Simulation summary

| Compound | Symmetry | Theory | Average plasma frequency ω_p [eV] | lab value |
|---|---|---|---|---|
| AuGe | Cmmm, orthorhombic | r2SCAN, from the Fermi surface | 3.34 | - |
| Sc7Ni2Ga | Cmc21, orthorhombic | r2SCAN, from the Fermi surface | 1.26 | - |
| CuSi2 | Fm-3m, cubic | r2SCAN, from the Fermi surface | 8.85 | - |
| KBa2SrTi2Ta2O12 | P-4m2 | r2SCAN, from the Fermi surface | 2.51 | - |
| Nb5Si3 | I4/mcm | r2SCAN, from the Fermi surface | 2.99 | - |
| La2YCu2O4Se2 | I4/mmm, tetragonal | r2SCAN, from the Fermi surface | 1.76 | - |
| Ru2CuAl3 | Cmmm, orthorhombic | r2SCAN, from the Fermi surface | 4.49 | - |
| CaY2Au6 | I4/mmm | r2SCAN, from the Fermi surface | 4.15 | - |
| Zr5Te3I | Cm, monoclinic | r2SCAN, from the Fermi surface | 2.29 | - |
| AgCd3 | Pmmn, orthorhombic | r2SCAN, from the Fermi surface | 8.05 | - |
| TiCu3 | Pmmn | r2SCAN, from the Fermi surface | 3.75 | - |
| Zn3SbTe2 | P3m1, trigonal | r2SCAN+rVV10, from the Fermi surface | 2.83 | - |
| TaSi2 | I4/mmm | r2SCAN, from the Fermi surface | 5.88 | TaSi2 (P6222): plasma energy = 2.6 eV (Drude fit to optical constants) |
| ZrPd2 | I4/mmm, tetragonal | r2SCAN, from the Fermi surface | 4.42 | - |
| Au4Be2Bi | Cmcm, orthorhombic | r2SCAN, from the Fermi surface | 5.95 | - |
| Ni4AlSi3 | R3, rhombohedral | r2SCAN, from the Fermi surface | 3.12 | - |
| Cu3Zn2Ga | P2/c, monoclinic | r2SCAN, from the Fermi surface | 8.13 | - |
| Sn4As3Se | I4/mmm, tetragonal | r2SCAN, from the Fermi surface | 5.86 | - |
| RbSn2P2 | R-3m, rhombohedral | r2SCAN, from the Fermi surface | 2.15 | - |
| LiAuGa2 | Fm-3m, cubic | r2SCAN, from the Fermi surface | 7.34 | - |
| filled skutterudite BaRu4P12 | - | r2SCAN, from the Fermi surface | 1.73 | - |
| LiSn4 | P-6m2 | r2SCAN, from the Fermi surface | 8.44 | - |
| HfMo | Pm-3m | r2SCAN, from the Fermi surface | 8.43 | - |
| 2H-tantalum ditelluride | - | r2SCAN+rVV10, from the Fermi surface | 0.32 | TaTe2 (C2/m): plasma energy = 2.83 eV (in the basal plane, 300 K, ab-plane reflectance) |
| Y2ThRu6 | C2/c, monoclinic | r2SCAN, from the Fermi surface | 2.65 | - |
| Rh2Zn | Immm, orthorhombic | r2SCAN, from the Fermi surface | 4.82 | - |
| Tl2Sb3AsO12 | P312, trigonal | r2SCAN+rVV10, from the Fermi surface | 2.53 | - |
| C54 TiSi2 | Fddd | r2SCAN, from the Fermi surface | 5.33 | plasma energy = 4.2 eV (Drude fit to optical constants) |
| Hf3Sn | P63/mmc, hexagonal | r2SCAN, from the Fermi surface | 3.19 | - |
| SnBi3Sb6 | R3m, rhombohedral | r2SCAN+rVV10, from the Fermi surface | 3.19 | - |
| W3MoC3 | P63mc, hexagonal | r2SCAN, from the Fermi surface | 3.23 | - |
| SbSe2 | P-3m1, trigonal | r2SCAN+rVV10, from the Fermi surface | 3.77 | - |